NbTaO2S2 (space group Cm, monoclinic), (100)-plane biaxial strain: +0.8% | rev-vdW-DF2 | near-Fermi-level density of states (DOS, window half-width ≈ 0.2 eV) 0.434 states/eV per atom
niobium(IV) oxide (NbO2) (space group I4_1/amd, tetragonal), uniaxial strain ∥ [110]: -1% | DFT-r2SCAN | near-Fermi-level density of states (DOS, window half-width ≈ 0.2 eV) 0.235 states/eV per atom | elastic strain energy 0.971 meV per atom | applied uniaxial stress (σ > 0 for tension) -2.473 GPa
zirconium monosulfide (ZrS) (space group P4/nmm, tetragonal), (001)-plane biaxial strain: -1.5% | rev-vdW-DF2 | near-Fermi-level density of states (DOS, window half-width ≈ 0.2 eV) 0.683 states/eV per atom | elastic strain energy 7.993 meV per atom | mean in-plane stress σ_∥ (positive = tensile) -4.129 GPa
iron dibromide (FeBr2), sheet, +2% in-plane biaxial strain | DFT-r2SCAN | near-Fermi-level density of states (DOS, window half-width ≈ 0.2 eV) 0.960 states/eV per atom | spin polarization P close to the Fermi level -100 % | largest local spin magnetic moment μ_spin 3.593 μB | elastic strain energy 4.905 meV per atom | mean in-plane 2D stress (positive = tensile) 0.975 N/m
PtPdTe2 (space group P-3m1, trigonal) | revPBE | near-Fermi-level density of states (DOS, window half-width ≈ 0.2 eV) 0.535 states/eV per atom
MoNb3N4 (space group Pm-3m, cubic) | WC (remark: doubtful) | near-Fermi-level density of states (DOS, window half-width ≈ 0.2 eV) 0.524 states/eV per atom
PdCoCr2 (space group P4/mmm, tetragonal) | DFT-PBE (remark: doubtful) | near-Fermi-level density of states (DOS, window half-width ≈ 0.2 eV) 1.199 states/eV per atom | Fermi velocity averaged over the Fermi surface 2.345 10⁵ m/s
C15 CaNi2 (space group Fd-3m), at 1.5 GPa | optB88-vdW | near-Fermi-level density of states (DOS, window half-width ≈ 0.2 eV) 0.893 states/eV per atom
MoTiN2 (space group P-6m2, hexagonal), uniaxial strain ∥ [1-100]: -2.4% | DFT-PBE | near-Fermi-level density of states (DOS, window half-width ≈ 0.2 eV) 0.558 states/eV per atom | Fermi velocity averaged over the Fermi surface 2.501 10⁵ m/s | elastic strain energy 7.882 meV per atom | applied uniaxial stress (σ > 0 for tension) -10.81 GPa
FeNi (space group R-3m, rhombohedral), +1.6% (0001) biaxial strain, out-of-plane dimension fixed | DFT-PBE | near-Fermi-level density of states (DOS, window half-width ≈ 0.2 eV) 0.987 states/eV per atom | Fermi velocity averaged over the Fermi surface 3.262 10⁵ m/s | spin polarization P close to the Fermi level -66.60 % | largest local spin magnetic moment μ_spin 2.622 μB | mean in-plane stress σ_∥ (positive = tensile) 6.185 GPa; vs measured: unstrained FeNi (alloy, Fm-3m): ordered moment 2.6 μB (for Fe, neutron diffuse scattering)
Ni2GeSi (space group Pmc2_1, orthorhombic), (001)-plane biaxial strain: +1.5% | PBE+rVV10L | near-Fermi-level density of states (DOS, window half-width ≈ 0.2 eV) 0.316 states/eV per atom | elastic strain energy 3.975 meV per atom | mean in-plane stress σ_∥ (positive = tensile) 3.474 GPa
NiPtV (space group Pmmm, orthorhombic), (001)-plane biaxial strain: -1.5% | DFT-PBE | near-Fermi-level density of states (DOS, window half-width ≈ 0.2 eV) 0.763 states/eV per atom
ReTiSnTe6 (space group Cm, monoclinic) | revPBE | near-Fermi-level density of states (DOS, window half-width ≈ 0.2 eV) 0.418 states/eV per atom
WTiS3Te (space group P3m1, trigonal) | PBE+D3(BJ) | near-Fermi-level density of states (DOS, window half-width ≈ 0.2 eV) 0.589 states/eV per atom | spin polarization P close to the Fermi level 39.98 % | largest local spin magnetic moment μ_spin 0.265 μB
Sn4HgS2Te3 (space group I4mm, tetragonal), 1 GPa | SCAN | near-Fermi-level density of states (DOS, window half-width ≈ 0.2 eV) 0.289 states/eV per atom
TiNb2TaC4 (space group P2/m), +1.6% biaxial strain in the (010) plane | rSCAN | near-Fermi-level density of states (DOS, window half-width ≈ 0.2 eV) 0.333 states/eV per atom
GaBAs2 (space group P-6m2, hexagonal) | DFT-PBE | near-Fermi-level density of states (DOS, window half-width ≈ 0.2 eV) 0.044 states/eV per atom
NiTaSi (space group F-43m, cubic) | WC | near-Fermi-level density of states (DOS, window half-width ≈ 0.2 eV) 0.730 states/eV per atom | Fermi velocity averaged over the Fermi surface 3.798 10⁵ m/s
FeRuV2 (space group P4/mmm, tetragonal), (100)-plane biaxial strain: +0.8% | RPBE | near-Fermi-level density of states (DOS, window half-width ≈ 0.2 eV) 1.156 states/eV per atom | spin polarization P close to the Fermi level 25.91 % | largest local spin magnetic moment μ_spin 1.887 μB | elastic strain energy 1.769 meV per atom | mean in-plane stress σ_∥ (positive = tensile) 2.425 GPa
Ti3C2F (space group P-4m2, tetragonal) | DFT-r2SCAN | near-Fermi-level density of states (DOS, window half-width ≈ 0.2 eV) 0.748 states/eV per atom
Cu2YLaSb4 (space group P4mm, tetragonal), uniaxial strain ∥ [100]: -2.4% | DFT-PBEsol | near-Fermi-level density of states (DOS, window half-width ≈ 0.2 eV) 0.275 states/eV per atom | elastic strain energy 4.293 meV per atom | applied uniaxial stress (σ > 0 for tension) -2.451 GPa
RuRhCo2 (space group Cm), -1% biaxial strain in the (010) plane | DFT-PBE | near-Fermi-level density of states (DOS, window half-width ≈ 0.2 eV) 1.284 states/eV per atom | Fermi velocity averaged over the Fermi surface 2.733 10⁵ m/s | spin polarization P close to the Fermi level 0.80 % | largest local spin magnetic moment μ_spin 1.397 μB | elastic strain energy 3.313 meV per atom | mean in-plane stress σ_∥ (positive = tensile) -4.169 GPa
Bi2InAg (space group Immm, orthorhombic), (001)-plane biaxial strain: +2% | DFT-PBE | near-Fermi-level density of states (DOS, window half-width ≈ 0.2 eV) 0.524 states/eV per atom | Fermi velocity averaged over the Fermi surface 7.997 10⁵ m/s | mean in-plane stress σ_∥ (positive = tensile) 0.886 GPa
rhombohedral trinickel disulphide | DFT (LDA) | near-Fermi-level density of states (DOS, window half-width ≈ 0.2 eV) 0.361 states/eV per atom